Within SevenNet-l3i5 (machine-learned potential), CrTiC2 (space group R-3m, #166) ((11-20) biaxial strain, ε = -1.6%) is found to have a cell volume per atom of 9.1 Å^3/atom.
Within DFT-PBE, tetragonal MnCuAs is found to have a lattice constant a of 3.680 Å, a c-axis length of 6.439 Å, a D_calc of 7.366 g cm⁻³ and a mean nearest-neighbour distance of 2.463 Å. When MnCuAs (P4/nmm) is measured, a = 3.82, c = 6.318 Å (film, X-ray diffraction).
Within DFT-PBE, L12 Fe3Pd (space group Pm-3m, #221) is found to have a calculated E_gap of 0.00 eV.
Within GW (G0W0 from PBE), zinc-blende cadmium sulphide (+2% strain along the [001] axis, no transverse cell relaxation) is found to have a calculated lowest direct band-gap energy E_dir of 1.852 eV. When unstrained CdS (zincblende, F-43m) is measured, the band gap is 2.4 eV (300 K, direct).